crystal; symmetry; case; method; remark; result; experimental value
monoclinic BaNb3O6; Cm; -; DFT-PBEsol; -; electronic density of states near the Fermi level (within about 0.4 eV) 0.410 states/eV per atom; -
GaPO4; I-4; (100) surface, 10.0 Å film; HSE06@PBE; -; computed VBM–CBM gap 4.96 eV; bulk GaPO4 (P3121): band gap = 7.1 eV
CdZnTe2; P3m1; B substituting for Zn, under +1.5% of biaxial strain in the (0001) plane, 1 in 9; MACE-MPA-0 (machine-learned potential); -; substitution energy 3.14 eV; -
monoclinic HgMg4S5; Cm; Br_{S} (site 2 of 5), 1 in 15; DFT-r2SCAN; doubtful: the moment doesn't fit the electron count, so bands are partly filled on this k-mesh; "total spin magnetic moment of the cell 0.556 Bohr magnetons; maximum spin magnetic moment on a single atom 0.058 Bohr magnetons"; -
hexagonal MoS4W; P-6m2; W_{Mo}^{×}, 24-atom cell, from the pure elements; PET-MAD-S 1.6+D3(BJ) (machine-learned potential); -; formation enthalpy 0.18 eV; -
orthorhombic As2Ga3Sb; Imm2; (010) slab, 18.5 Å film; DFT-PBEsol; -; computed VBM–CBM gap 0.49 eV; -
rhombohedral AsGaInN; R3m; (11-20) slab, 5.6 Å film; r2SCAN+D3(BJ); doubtful: it includes the strain energy of another functional's geometry; specific surface energy 0.38 J/m2; -
monoclinic SeTe8; C2; (100) slab, 14.8 Å film; DFT (LDA); -; computed lowest direct band-gap energy E_dir 0.528 eV; -
rhombohedral Bi; -; (11-20) slab, 13.7 Å film; DFT-PBE; -; specific surface energy 0.38 J/m2; Bi (phase not stated): mean surface energy = 0.5 J/m² (513 K)
trigonal Cl6GaLiPd; P-31c; Ge_{Ga}, 1 in 4; DFT-PBEsol; -; substitution energy 0.84 eV; -
tetragonal FeNi2; I4/mmm; (110) slab, 3.6 Å film; EAM (force field); -; specific surface energy 1.79 J/m2; -
tetragonal AuTl2; I4/mcm; (101) slab, 11.1 Å film; DFT-PBEsol; -; electronic density of states near the Fermi level (within about 0.2 eV) 0.370 states/eV per atom; -
tetragonal InLa2Ni2; P4/mbm; (100) slab, 7.5 Å film; DFT (LDA); -; vacuum work function 2.84 eV; -
RuCoPtNi; P4mm; Cu substituting for Co, 25% Cu; DFT-PBEsol; -; "a 2.629 angstrom; c-axis lattice parameter 7.155 angstrom; average of the 12 shortest interatomic distances from the doping site 2.600 angstrom; ΔV_atom/V_atom 0.513 %"; -
orthorhombic MoNbW; Fmm2; (010) slab, 11.3 Å film; DFT-PBE; doubtful: it includes the strain energy of another functional's geometry; specific surface energy 2.81 J/m2; -
rhombohedral CGeSiSn; R3m; Ga_{Si}, 1 in 7; DFT-PBEsol; -; "a 3.716 angstrom; c-axis lattice parameter 18.57 angstrom; mean distance between the dopant and the closest atom 2.025 angstrom; ΔV_atom/V_atom 0.378 %"; -
tetragonal Ba2Te3; I41md; (110) slab, 7.0 Å film; WC; -; electron affinity χ 3.50 eV; -
CdAsSe3; R-3; -; optB88-vdW; -; "elastic stiffness coefficient c44 11.84 GPa; highest Γ-point phonon frequency of the simulation cell 267.4 cm⁻¹; νH 0.292"; -
trigonal AsGaInP; P3m1; Hg_{In} (next to 3 As and 1 P), 1 in 8; DFT-PBEsol; -; substitution energy 0.88 eV; -
monoclinic I2NbO; C2; nanosheet, 2 layers; DFT (LDA); -; computed VBM–CBM gap 0.67 eV; I2NbO (C2): optical gap = 1.74 eV (nanostructure, 100 nm, optical absorption)
rhombohedral Al2GaInO6; R3; -; DFT-r2SCAN; -; "a 5.026 angstrom; c-axis lattice parameter 13.41 angstrom"; -
rhombohedral CdCl2; R-3m; nanosheet, 1 layer; PBE+D3(BJ); -; formation energy per atom -1.13 eV per atom; -
triclinic CdMg10O12Zn; P-1; -; DFT-PBE; -; electron effective mass m* 0.32 m0; -
orthorhombic NiSi3Y; Cmmm; (100) slab, 5.8 Å film; DFT-r2SCAN; -; vacuum work function 4.38 eV; -
monoclinic AlGa2O6Sc; Cm; -; DFT-PBEsol; -; volume per atom 10.3 A^3/atom; -
rhombohedral Sb; R-3m; (0001) slab, 18.4 Å film; DFT-PBEsol; -; specific surface energy 0.29 J/m2; -
rhombohedral Sb2Te3; R-3m; nanosheet, 2 layers; PBE+D3(BJ); -; electron effective mass m* 0.09 m0; -
tetragonal BaHf2O6Sr; P4/mmm; -; DFT-PBEsol; -; volume per atom 14.2 A^3/atom; -
Ti2WMoSi4; Pmm2; Hf substituting for Ti (next to 6 Si, 2 Ti and 4 W), 1 in 8; MS2; doubtful: it includes the strain energy of another functional's geometry; substitution energy 0.42 eV; -
trigonal Cu2GaInO4; P-3m1; -; DFT-PBEsol; doubtful; hole effective mass (harmonic mean over directions) 2.886 m0; -
hexagonal Mo3S8W; P-6m2; -; SevenNet-0+D3(BJ) (machine-learned potential); -; elastic stiffness coefficient c44 15.21 GPa; -
rhombohedral KLiNbO6Ta; R3; -; DFT-PBE; -; volume per atom 12.9 A^3/atom; -